Computed values

r2SCAN+rVV10 predicts that CaN2 in I4/mmm, No. 139 has an average volume per atom of 12.6 Å3/atom.

r2SCAN gives ordered Ga0.4Al0.6P0.6As0.4 in R3m, No. 160 ((0001) plane strained biaxially by +1%) an E_strained − E_unstrained of 2.499 meV atom⁻¹ and a mean in-plane stress σ∥ (positive = tensile) of 1.844 GPa.

TM gives TaTiW4 in Cmmm, No. 65 an E_f of -0.08 eV atom⁻¹.

HSE06 predicts that Al2CoLaMg in P4/mmm, No. 123 has a computed bandgap energy of 0.00 eV.

HSE06 gives MgO3Zn2 in P-3m1, No. 164 a computed bandgap energy of 3.66 eV. Experimentally, MgO3Zn2 (alloy, P63mc) has a band gap of 3.99 eV (film, optical transmission).

HSE06 gives MgHf2Au3 in P4/mmm (at 10 GPa) a computed bandgap energy of 0.00 eV.

PBEsol predicts that Mg2O4Si in Fd-3m, No. 227 (uniaxial strain ε = -3% along [111]) has a lowest zone-centre optic mode frequency (negative when imaginary) of 201.3 1/cm, an orientation-averaged phonon thermal conductivity at room temperature of 35.42 W/m·K, a lattice thermal conductivity perpendicular to the c axis at room temperature of 34.74 W/m·K, a phonon thermal conductivity along the c-axis at room temperature of 36.80 W/m·K and a κl,avg (300 K, no isotope scattering) of 36.56 W/m·K. Experimentally, unstrained Mg2O4Si (forsterite, Pnma) has a thermal conductivity of 3.3 W/(m K) (ceramic) and a thermal conductivity of 3 W/(m K) (ceramic, 298 K).

HSE06 predicts that InB4PSbAs3 in P1 has a computed bandgap energy of 1.47 eV.

HSE06 gives Nb3Ta2Ti in P4/mmm, No. 123 an average volume per atom of 17.8 Å3/atom.

TPSS gives Mo2RuW3 in P4/mmm, No. 123 an E_f of 0.12 eV atom⁻¹.

r2SCAN predicts that Ga2Te2Se in Cm (remark: doubtful: it includes the strain energy of another functional's geometry) has a mixing enthalpy with respect to C2/m Ga2Se3 and C2/m Ga2Te3 of 20.56 meV atom⁻¹.

HSE06 predicts that CoFe2Ni3Pt6 in C2/m, No. 12 has a computed bandgap energy of 0.00 eV.

HSE06 gives MoP3TaW in R3, No. 146 (remark: doubtful: it includes the strain energy of another functional's geometry) an E_f of -0.74 eV atom⁻¹.

r2SCAN predicts that CaRu2SiGe in I4mm (on the lattice of CaCo2SiGe) has a ρ(300 K) of 22.7 uOhm cm.

EV93 gives AtH2Li3 in I4/mmm, No. 139 a computed bandgap energy of 3.45 eV.

PBEsol gives CuLiS4Sc2 in I-42m, No. 121 an E_f of -1.37 eV atom⁻¹.